Calculated properties

tetragonal In4NPAs2 (P-42m, tetragonal), at p = 1 GPa
functional: DFT-PBEsol
remark: doubtful
density of states within about 0.2 eV of the Fermi energy: 0.072 states/eV per atom

orthorhombic Ba3ZrRuSnO9 (Amm2, orthorhombic)
functional: DFT-PBE
density of states within about 0.4 eV of the Fermi energy: 0.205 states/eV per atom
spin polarisation near the Fermi level: -51.53 %

cubic LiPdGa2 (Fm-3m, cubic)
functional: DFT-r2SCAN
remark: without LO-TO splitting
highest phonon wavenumber at q = 0 (without LO–TO splitting): 354 cm⁻¹

Y2MnSbO7 (Imma)
functional: PBE+U
net spin moment: 0.36 μB/atom

K6MnSe4 (P63mc), spins alternating (0001) planes
functional: r²SCAN0
theoretical energy band gap: 3.49 eV

Mn6GaO8 (R-3m)
functional: DFT-r2SCAN
maximum site-projected spin moment: 4.390 μB

SnSi5C4Ge2 (P3m1)
functional: DFT-PBE
V/N: 14.6 A^3/atom

rhombohedral AlBN2 (R3m, rhombohedral)
functional: HSE06@PBE
theoretical minimum direct energy gap: 5.377 eV

cubic ZnMn2Se4 (Fd-3m, cubic)
functional: DFT-PBEsol
density of states within about 0.4 eV of the Fermi energy: 0.443 states/eV per atom
spin polarisation near the Fermi level: 58.32 %
maximum site-projected spin moment: 3.709 μB

rhombohedral Tl3AsSe3 (R3m, rhombohedral), in the Tl3AsS3 lattice
functional: DFT-r2SCAN
directionally averaged hole effective mass (harmonic mean): 0.336 m_0

MgSeO (R3)
functional: HSE06@PBE
theoretical energy band gap: 2.36 eV

monoclinic SnSi3CGe3 (Cm, monoclinic)
functional: DFT-PBE
V/N: 20.2 A^3/atom

C15 CaAl2 (Fd-3m, cubic), at p = 1 GPa
functional: DFT-PBEsol
theoretical energy band gap: 0.00 eV

α-Ta2C (P-3m1, trigonal)
functional: DFT-r2SCAN
electronic DOS g(E_F): 0.225 states/eV per atom
⟨v_F⟩: 4.781 10⁵ m/s

tetragonal BaSrTi2O6 (P4/mmm, tetragonal), -3% isotropic strain within the (110) plane
functional: DFT-HSE06
theoretical minimum direct energy gap: 3.149 eV
measured: BaSrTi2O6 (alloy, Pm-3m): smallest direct gap = 3.96 eV (film, optical transmittance)

tetragonal Sr2TiNbO6 (P4/mmm, tetragonal), uniaxially strained by +3% along [100], zero transverse strain
functional: DFT-PBEsol
average nearest-neighbor distance ⟨d_NN⟩: 2.136 Å
min. Ti–1NN distance: 1.973 Å
longest Ti–X distance (X = first-shell neighbor): 2.039 Å

hexagonal AgCuAl2 (P-6m2, hexagonal), -1.5% isotropic strain within the (0001) plane
functional: DFT-PBEsol
remark: without LO-TO splitting
highest phonon wavenumber at q = 0 (without LO–TO splitting): 296 cm⁻¹

monoclinic Nb3AsP2 (Cm, monoclinic), ordered, space group Cm, 42% unlike pairs
functional: PET-MAD-S 1.6 (machine-learned potential)
V/N: 16.5 A^3/atom

orthorhombic Ge4Si (Imma, orthorhombic), -3% isotropic strain within the (001) plane
functional: PET-OMat-S (machine-learned potential)
V/N: 22.2 A^3/atom

tetragonal SrPbF4 (P4/mmm, tetragonal), in the SrCaF4 lattice
functional: DFT-HSE06
theoretical minimum direct energy gap: 6.404 eV

orthorhombic FeCoB (Ima2, orthorhombic), -1.5% isotropic strain within the (001) plane
functional: MACE-MPA-0 (machine-learned potential)
strain energy: 6.222 meV per atom
average in-plane stress (σ_xx + σ_yy)/2 (tensile > 0): -7.761 GPa

awaruite (FeNi3)
functional: PET-OMat-S (machine-learned potential)
remark: without LO-TO splitting
highest phonon wavenumber at q = 0 (without LO–TO splitting): 278 cm⁻¹

cubic perovskite RbMgF3 (Pm-3m, cubic)
functional: PBE+U
theoretical minimum direct energy gap: 7.497 eV

monoclinic Pt3Hg3Sn2 (Pm, monoclinic)
functional: PET-OMat-S (machine-learned potential)
remark: without LO-TO splitting
highest phonon wavenumber at q = 0 (without LO–TO splitting): 161 cm⁻¹